hexagonal tungsten phosphide (WP) (P-6m2, #187), neutral Wᵢ center, periodic cell with 36 atoms by optB88-vdW => average DOS within approximately ±0.4 eV of the Fermi level 0.434 states/eV per atom
monoclinic NbTiSiGe (Cm, #8) by r2SCAN meta-GGA => average DOS within approximately ±0.4 eV of the Fermi level 0.441 states/eV per atom
tetragonal Pt₂CdZn intermetallic (P4/mmm, #123), In_{Cd} center, 1 in every 8 substituted by DFT-LDA => average DOS within approximately ±0.4 eV of the Fermi level 0.226 states/eV per atom
monoclinic zirconium titanium palladium silicide (Zr₂TiPdSi₄) (Pm, #6), Ga_{Si} center (site 2 of 4), 25% Ga-doped by revPBE => average DOS within approximately ±0.4 eV of the Fermi level 0.566 states/eV per atom
fcc Pd, neutral Nᵢ center, periodic cell with 27 atoms by GGA-PBEsol (remark: doubtful) => average DOS within approximately ±0.4 eV of the Fermi level 1.357 states/eV per atom
hexagonal nickel molybdenum phosphide (NiMoP₂) (P6₃/mmc, #194), neutral V_{P} center, periodic cell with 32 atoms by GGA-PBE => average DOS within approximately ±0.4 eV of the Fermi level 0.405 states/eV per atom
monoclinic zirconium titanium hydride (ZrTiH₄) (C2/m, #12), neutral Oᵢ center, periodic cell with 24 atoms by GGA-PBEsol => average DOS within approximately ±0.4 eV of the Fermi level 0.348 states/eV per atom
trigonal Si₃GeSn₂ (P3m1, #156), neutral V_{Si} center (next to 3 Ge and 1 Si), periodic cell with 24 atoms by GGA-PBEsol => average DOS within approximately ±0.4 eV of the Fermi level 0.212 states/eV per atom
trigonal Nb₂S₃Te (P3m1, #156), neutral V_{Nb} center (6-fold site), periodic cell with 24 atoms by optB88-vdW => average DOS within approximately ±0.4 eV of the Fermi level 0.722 states/eV per atom
rhombohedral titanium zirconium nitride (TiZrN₂) (R-3m, #166) by MS2 => average DOS within approximately ±0.4 eV of the Fermi level 0.400 states/eV per atom
orthorhombic V₂Nb₂CN₃ (Imm2, #44) by GGA-PBEsol (remark: doubtful) => average DOS within approximately ±0.4 eV of the Fermi level 0.431 states/eV per atom
ScAgSn (P31m), In substituting for Sn (next to 6 Ag and 3 Sc), 1 in 9 by DFT-LDA => average DOS within approximately ±0.4 eV of the Fermi level 0.356 states/eV per atom
trigonal GaGe₂SbTe₅ (P3m1, #156), Pb_{Sb} center, 1 in every 4 substituted by rVV10 => average DOS within approximately ±0.4 eV of the Fermi level 0.380 states/eV per atom
δ-TiH₂ by DFT-LDA => average DOS within approximately ±0.4 eV of the Fermi level 0.473 states/eV per atom
orthorhombic hafnium titanium silicide (HfTiSi₂) (Pmn2₁, #31) by GGA-PBE => average DOS within approximately ±0.4 eV of the Fermi level 0.346 states/eV per atom
TiSi (Cmmm), neutral Si vacancy, 32-atom cell by r2SCAN meta-GGA => average DOS within approximately ±0.4 eV of the Fermi level 0.619 states/eV per atom
full-Heusler AlMn₂V by GGA-PBEsol (remark: doubtful) => average DOS within approximately ±0.4 eV of the Fermi level 0.695 states/eV per atom, spin polarization near the Fermi level -75.69 %, maximum local spin moment 1.329 μ_B [measured: ordered moment 1.5 μB (for Mn, give or take 0.3, by neutron diffraction)]
TaNb2AlCN3 (Pmm2) by GGA-PBEsol => average DOS within approximately ±0.4 eV of the Fermi level 0.338 states/eV per atom
trigonal Si₂CGe (P3m1, #156), B_{C} center (site 2 of 2), 25% B-doped by revPBE => average DOS within approximately ±0.4 eV of the Fermi level 0.165 states/eV per atom
orthorhombic barium titanium tantalum oxide (Ba₂TiTaO₆) (Cmmm, #65), N_{O} center (next to 2 Ti), 1 in every 18 substituted by GGA-PBEsol => average DOS within approximately ±0.4 eV of the Fermi level 0.181 states/eV per atom
trigonal hafnium zirconium titanium nitride (HfZrTiN₃) (P3m1, #156), S_{N} center (next to 3 Hf and 3 Zr), 16.7% S-doped by GGA-PBEsol => average DOS within approximately ±0.4 eV of the Fermi level 0.353 states/eV per atom
trigonal MoHfSe₃Te (P3m1, #156), Ta_{Mo} center, 1 in every 4 substituted by rev-vdW-DF2 => average DOS within approximately ±0.4 eV of the Fermi level 0.531 states/eV per atom
HfZr3TiN5 (R3m), neutral N vacancy (site 2 of 5), 40-atom cell by DFT-LDA => average DOS within approximately ±0.4 eV of the Fermi level 0.341 states/eV per atom
trigonal titanium sulfide (TiS₂) (P-3m1, #164) by GFN1-xTB (tight binding) (remark: doubtful: it relaxed to a cell whose proportions differ from the given one's by over 8%) => average DOS within approximately ±0.4 eV of the Fermi level 0.587 states/eV per atom
monoclinic Ta₃CN₂ (Cm, #8), Ti_{Ta} center (6-fold site), 1 in every 18 substituted by GGA-PBE => average DOS within approximately ±0.4 eV of the Fermi level 0.262 states/eV per atom
rock-salt VC (Fm-3m) by DFT-LDA => average DOS within approximately ±0.4 eV of the Fermi level 0.526 states/eV per atom
WMoC2 (P-3m1) by DFT-LDA => average DOS within approximately ±0.4 eV of the Fermi level 0.304 states/eV per atom
orthorhombic Ta₃Nb₃W₂ intermetallic (Pmmm, #47) by GGA-PBEsol => average DOS within approximately ±0.4 eV of the Fermi level 1.067 states/eV per atom, formation energy referenced to the Pmmm phases of Ta₃W₅ and Ta₃Nb₅ 12.21 meV/atom
orthorhombic ZrTiSn₂ intermetallic (Pmn2₁, #31), In_{Sn} center (10-fold site), 1 in every 16 substituted by DFT-LDA => average DOS within approximately ±0.4 eV of the Fermi level 0.556 states/eV per atom
rhombohedral Ti₂CN (R-3m, #166), O_{N} center, 25% O-doped by r2SCAN meta-GGA => average DOS within approximately ±0.4 eV of the Fermi level 0.334 states/eV per atom
Ag5Pb2O6 (P-31m), neutral Ag-on-Pb antisite, 26-atom cell by GGA-PBE => average DOS within approximately ±0.4 eV of the Fermi level 0.228 states/eV per atom
orthorhombic cobalt nickel silicide (Co₃NiSi₈) (Pmmm, #47), Cu_{Co} center (site 1 of 2), 1 in every 6 substituted by GGA-PBEsol => average DOS within approximately ±0.4 eV of the Fermi level 0.201 states/eV per atom